compound; symmetry; method; max. ΔG_pbx per Ni atom (pH 0, −0.2 to 0.2 V) [eV]
NiSeS; P213, No. 198; derived from a Pourbaix diagram (r2SCAN, with tabulated energies of ions and oxides); 0.93